First-principles data

CaAlGaPo4 in I222, #23; PET-MAD-S 1.6+D3(BJ) (machine-learned potential); compression modulus 27 GPa
MgY2Al in Fm-3m, #225; SG4; volume per atom 24.3 Å^3/atom
CuCdScS3 in Cm, #8; SevenNet-l3i5 (machine-learned potential); compression modulus 59 GPa
PtNO2F6 in Cmmm, #65, under 4.5 GPa; DFT-LDA; DOS near EF (about ±0.2 eV) 0.710 states/eV per atom; spin polarization near the Fermi level -45.69 %; maximum atom-resolved spin moment 0.406 μB
HfTa3Pd2Si4 in Cm, #8; r²SCAN; mass density 11.34 g/cm³; mean NN distance 2.483 angstrom; unit-cell parameter a 8.616 angstrom; b lattice parameter 5.240 angstrom; c 7.555 angstrom; β angle of the conventional unit cell 116.0 degrees
BS in P-3m1; DFT-LDA; total energy with respect to the R3m structure -1.38 meV per atom
RuCuZn in P4/nmm, #129, cell parameters taken from RuCuAl; r²SCAN; lowest optical phonon frequency at Γ (imaginary shown as negative) 114.6 cm-1
antiperovskite Ti3AlN; LDA (VWN); DOS near EF (about ±0.4 eV) 1.026 states/eV per atom
La4Pt3O8 in I4/mmm; r²SCAN; DOS near EF (about ±0.4 eV) 0.162 states/eV per atom
Ba3SiO in Imma; r²SCAN (remark: without LO-TO splitting); highest Γ-point phonon frequency 310 cm-1
K2PdF3Br in Amm2, #38; r²SCAN; volume per atom 20.1 Å^3/atom
silver gallium telluride (AgGaTe2) in P3m1, #156, cell parameters taken from InGaTe2; revTPSS; DOS near EF (about ±0.2 eV) 0.738 states/eV per atom
ScPd2Ga in P4/mmm; GGA-PBEsol; lowest optical phonon frequency at Γ (imaginary shown as negative) 96.99 cm-1
LiAgAl2Se4 in I-4; GGA-PBEsol; volume per atom 23.4 Å^3/atom
YZrGe in P4/nmm, #129; r²SCAN; volume per atom 23.2 Å^3/atom
Mg2NiSi in P6_3/mmc, #194; GGA-PBEsol (remark: without LO-TO splitting); highest Γ-point phonon frequency 349 cm-1
BaCaPdGa in R3m, #160; r2SCAN+SOC (remark: doubtful); avg. Fermi velocity vF 3.010 10⁵ m/s
BaAgAl2Si in Imm2, #44; PET-MAD-S 1.6 (machine-learned potential); compression modulus 58 GPa
ordered In0.5Al0.5N in R3m, #160, (10-10) plane strained biaxially by +0.8%; HSE; calculated bandgap 1.84 eV [expt.: In0.5Al0.5N (alloy, wurtzite, P63mc): optical gap 2.56 eV (film, sputtered on sapphire, degenerate n-type 10^20-10^21 cm-3, Burstein-Moss shifted)]
Ag2CdSiSe4 in I-42m, #121, uniaxial strain ε = +1% along [001]; GGA-PBEsol; total energy per atom referenced to zero strain 0.229 meV per atom; tension-positive uniaxial stress 0.298 GPa
FeGa2Si in P6_3/mmc, #194, (0001) plane strained biaxially by -1.2%; GGA-PBEsol; lowest optical phonon frequency at Γ (imaginary shown as negative) 100.3 cm-1
LaPtN in P4_2/mmc, #131; GGA-PBEsol; resistivity–mean free path product in the basal plane 28.92 10⁻¹⁶ Ω m²; out-of-plane (c-axis) ρλ product 49.90 10⁻¹⁶ Ω m²; Poisson's ratio νH in the Hill approximation 0.366; longitudinal wave speed cL in a polycrystal 4.255 km s⁻¹; transverse wave speed cT in a polycrystalline solid 1.956 km s⁻¹; Debye temperature derived from elastic moduli 251.2 K
LaWF6 in Fm-3m, #225; HSE; calculated bandgap 0.00 eV
ordered W0.5Mo0.5S1.75Se0.25 in P3m1, #156, (0001) plane strained biaxially by +1.5%; SCAN+rVV10; calculated bandgap 0.53 eV
VPtGa in P-62m, #189; HSE; net magnetic moment μ 0.71 μ_B/atom
Mg4SSe3 in Pm-3m, -0.8% uniaxial strain along [110]; HSE; calculated bandgap 2.77 eV
Cs2Au2Se3S in Amm2; GGA-PBEsol; volume per atom 30.6 Å^3/atom
Ta2AlB in P6_3/mmc, #194; GGA-PBEsol; compression modulus 181 GPa
ordered Ba0.5Ca0.5NiRuGe2 in C222, #21; HSEsol; calculated bandgap 0.00 eV
FeCo2Ni5 in P2/m, #10; DFT-LDA; DOS near EF (about ±0.4 eV) 1.285 states/eV per atom; spin polarization near the Fermi level -51.62 %; maximum atom-resolved spin moment 2.541 μB
Ta in Im-3m, -1.2% uniaxial strain along [111]; HISS+SOC; volume per atom 18.0 Å^3/atom [expt.: unstrained Ta (Im-3m): volume 18.06 Å³/atom (diffraction)]
ordered Hf0.5Ti0.5Ni3 in P-6m2, #187; GGA-PBEsol; volume per atom 11.9 Å^3/atom